DFT results

crystal  space group  observed  functional  V/N [A^3/atom]
HgO  Pnma  volume = 16.07 Å³/atom (diffraction)  HSE06 hybrid DFT  18
trigonal GaCo3Fe2  P-3m1  -  r2SCAN meta-GGA  11
BiRe2O6  C2/c  -  r2SCAN meta-GGA  12
KY2ThSb2Te2  P63/mmc  -  r2SCAN+rVV10  33
tetragonal Ga4BaK2Si8Te24  P422  -  r2SCAN+rVV10  36
RaSn12Te13  R-3  -  r2SCAN+rVV10  33
rhombohedral AcO  R3m  -  r2SCAN+rVV10  23
hexagonal Ta5Si3B  P6_3/mcm  -  r2SCAN meta-GGA  15
trigonal AlGaMo  P3_212  -  r2SCAN meta-GGA  15
Mg32InBi26  P-31m  -  r2SCAN+rVV10  29
tetragonal TiAs2O5  P-42_1m  -  HSE06 hybrid DFT  25
orthorhombic HfK2RbCsO4  Ima2  -  r2SCAN+rVV10  23
orthorhombic Bi2Se2S  Pnma  -  r2SCAN+rVV10  27
triclinic CdLi3SbO5  P-1  -  r2SCAN meta-GGA  10
tetragonal NaBa5B3O9Te  I4cm  -  HSE06 hybrid DFT  19
IrBi2  Pa-3  -  r2SCAN meta-GGA  25